Formula & Space group & Case & expt. & Functional & Remark & Result \\
\hline
L12-ordered CoPd3 & - & - & CoPd3 (alloy, Fm-3m): ordered moment 2 μB (for Co, neutron diffuse scattering) & MVS & - & density of states within about 0.2 eV of the Fermi energy 1.536 states/eV per atom; degree of spin polarisation around EF -82.17 %; largest local magnetic moment (spin contribution) 2.319 μ_B \\
MnCoNi3 & Cm & - & - & LDA & doubtful: it includes the strain energy of another functional's geometry & E_f 0.07 eV atom⁻¹ \\
GaAl2B2As5 & R3m & lattice fixed to that of InAl2B2As5 & - & PBEsol & - & minimum optical phonon frequency ω_min at the Γ point (imaginary modes negative) 51.30 cm-1 \\
PbIn4P4Se & R3m & - & - & r2SCAN-L & doubtful & harmonic average of the effective mass of holes over crystal directions 0.301 m_e \\